bond-order (force field) run on Cd₃Se₂Te in Cmc2₁, no. 36, biaxial ε∥ = -2%, (010) plane finished: ΔE vs. the undeformed cell = 5.772 meV/atom, mean in-plane stress (negative in compression) = -1.606 GPa
DFT-LDA run on MgN₂Sn in P3m1, no. 156, constrained to the MgGeN₂ lattice finished: K0 = 238 GPa
RPBE run on CaCu5-type Cu₅Sr in P6/mmm, no. 191 finished: volume per atom = 17 Å³/atom; vs lab value: volume 16.21 Å³/atom (diffraction)
DFT (PBEsol) run on Co₄FeNi₃ in P4̄m2, no. 115 finished: ρ = 9.266 g/cm^3, mean distance to the closest neighbouring atom = 2.434 Å, unit-cell parameter a = 3.498 Å, lattice parameter c = 6.850 Å, avg. NN distance at the Fe site (12 neighbors) = 2.467 Å
HSE06@PBE run on H₆Mg₂Os in Fm3̄m, no. 225, biaxial ε∥ = +1%, (111) plane finished: calculated direct gap Eg,dir = 4.599 eV
revPBE+D3 run on In2GaAs3 in I-4m2 finished: formation energy = -0.3 eV atom⁻¹
CHGNet 0.3.0+D3(BJ) (machine-learned potential) run on AgBiS₂ in R3̄m, no. 166, +1.2% [112̄0] uniaxial strain finished: ΔE vs. the undeformed cell = 0.164 meV/atom, uniaxial stress σ (positive in tension) = 0.208 GPa
WC run on Al₄AsP₃ in Amm2, no. 38 finished: harmonic average of the effective mass of holes over crystal directions = 0.292 m_0
DFT (PBEsol) run on K2PtCl6-type Cl₆Rb₂Ti, constrained to the K₂TiCl₆ lattice finished: low-frequency dielectric constant = 8
DFT (PBE) run on Pd in Fm3̄m, no. 225 finished: total density of states (TDOS) at EF = 2.573 states/eV per atom, avg. Fermi velocity vF = 2.518 10⁵ m/s, VRH shear modulus G = 42.82 GPa, isotropic Young's modulus in the Voigt–Reuss–Hill (VRH) scheme = 118.4 GPa, stiffness matrix element C11 = 200.6 GPa, stiffness matrix element C12 = 152.8 GPa; vs lab value: shear modulus 50 GPa (fcc, 293 K), Young's modulus 117 GPa (fcc), C11 227.1 GPa (fcc, 298 K), C12 176 GPa (cubic, single crystal)
DFT (PBEsol) run on O₁₀PTaV₂ in P4, no. 75 finished: volume per atom = 12 Å³/atom
r2SCAN meta-GGA run on ZrHf2S6 in P-3m1 finished: electron effective mass = 0.67 m_0
PBE+D3(BJ) run on Bi₂Na₃ in C2/c, no. 15, +2.4% [100] uniaxial strain (remark: doubtful) finished: DOS near EF (about ±0.2 eV) = 0.301 states/eV per atom
PET-OMat-S (machine-learned potential) run on GeNiPt in P6₃/mmc, no. 194 finished: minimum optical phonon frequency ω_min at the Γ point (imaginary modes negative) = 14.48 cm-1
GW (G₀W₀@PBE) run on GaN₄Sc₃ in P4/mmm, no. 123 finished: calculated direct gap Eg,dir = 1.204 eV
DFT (PBE) run on Ga₂LaMn₃ in P6/mmm, no. 191 finished: net spin moment = 0.3 μ_B/atom
PET-OMat-S (machine-learned potential) run on zincblende BiGa finished: polycrystalline P-wave velocity = 2.975 km s⁻¹, transverse sound velocity vt of the polycrystalline aggregate = 1.649 km s⁻¹, elastic-constant Debye temperature TD = 169.0 K
DFT-LDA run on Ba₂O₆TiZr in Fm3̄m, no. 225 finished: low-frequency dielectric constant = 77
MACE-MPA-0 (machine-learned potential) run on CdMgO₄Zn₂ in Cm, no. 8 (remark: without LO-TO splitting) finished: highest-frequency Γ mode without LO–TO splitting = 522 cm-1
DFT (PBE) run on Co₂CuNi in Pmm2, no. 25, biaxial ε∥ = -1.2%, (001) plane finished: net spin moment = 1.0 μ_B/atom
rev-vdW-DF2 run on As₃Cd₂I₃Si₂ in Cm, no. 8 finished: calculated bandgap = 0.0 eV
PBE+D3(BJ) run on C₇GeSi₄ in P6̄, no. 174, under +2.25% shear between [112̄0] and [11̄00] (remark: doubtful: the gap is so narrow that the bands may be inverted) finished: harmonic average of the effective mass of holes over crystal directions = 0.241 m_0
DFT (PBEsol) run on Al₂BiO₆Ru in R3, no. 146, P = 5 GPa finished: volume per atom = 10 Å³/atom
DFT-LDA run on Sb₂SeTe₂, 2D form, in-plane εxx = εyy = +1.5% (remark: doubtful) finished: E_vac − E_VBM = 5.7 eV